DFT results

Formula & Symmetry & System & Method & Remark & Atomic volume [A^3/atom] & experiment \\
\hline
triclinic ZnCdMnNbO$_6$ & P1 & no spin & r²SCAN & - & 11 & - \\
tetragonal NbGeO$_4$ & I$\bar{4}$ & - & r2SCAN+D3(BJ)-ATM & - & 21 & - \\
monoclinic MgCdSn$_4$O$_6$ & Pm & -2% biaxial strain in the (001) plane & r2SCAN+D3(BJ) & - & 17 & - \\
tetragonal MgNa$_2$SnS$_4$ & I$\bar{4}$ & - & PBEsol & - & 25 & - \\
tetragonal WFe$_4$ & I4/m & - & PBEsol & doubtful & 11 & - \\
MgCu3S3Te & P3m1 & - & PBEsol & - & 20 & - \\
hexagonal TiCu$_2$Al & P6$_3$/mmc & - & PBEsol & - & 14 & TiCu2Al (Fm-3m): volume = 13.66 Å³/atom (diffraction) \\
trigonal PbCdSnTe$_3$ & P3m1 & - & PET-OMat-S (machine-learned potential) & - & 32 & - \\
tetragonal Cd$_3$Zn$_2$Te$_5$ & I$\bar{4}$m2 & - & Stillinger-Weber (force field) & - & 32 & - \\
rhombohedral V$_2$TiZr$_2$N$_5$ & R3m & -0.75% uniaxial strain along [0001] & r²SCAN & - & 10 & - \\
AuCd-type MoPt & - & -1.5% biaxial strain in the (001) plane & PBEsol & - & 15 & - \\
orthorhombic CdSn$_2$Se$_3$ & Immm & - & PET-OMat-S (machine-learned potential) & - & 27 & - \\
triclinic Ta$_3$NbO$_6$ & P$\bar{1}$ & -2.4% uniaxial strain along [100] & PBEsol & - & 13 & - \\
tetragonal Ca$_2$Ir$_3$As$_4$ & P4mm & -0.75% uniaxial strain along [001] & TM & - & 19 & - \\
B2 MnPd & Pm-3m & +1.2% biaxial strain in the (001) plane & HSE06 & not the ground state & 16 & unstrained MnPd (Pm-3m): volume = 15.63 Å³/atom (diffraction) \\
tetragonal HfPd$_8$ & I4/mmm & +1% uniaxial strain along [001] & PBEsol & - & 15 & - \\
trigonal CoPt$_2$Cu$_2$ & P$\bar{3}$m1 & - & EAM (force field) & - & 13 & - \\
monoclinic Mo$_2$Cr$_2$C$_3$ & C2/m & -0.75% uniaxial strain along [010] & r²SCAN & - & 11 & - \\
hexagonal SrPtAu$_4$ & P$\bar{6}$m2 & - & r²SCAN & - & 21 & - \\
cubic NbCu$_2$Al & Fm$\bar{3}$m & - & PET-OMat-S (machine-learned potential) & - & 14 & - \\
trigonal TiWS$_2$Se$_2$ & P$\bar{3}$m1 & - & rVV10 & - & 21 & - \\
MgGa2SnO6 & P-3m1 & - & HSE06+D3 & - & 12 & - \\
La4Fe4AlGa & C2 & - & HSE06 & doubtful & 24 & - \\
orthorhombic TiPdSi$_2$ & Pmmm & - & PET-OMat-S (machine-learned potential) & - & 14 & - \\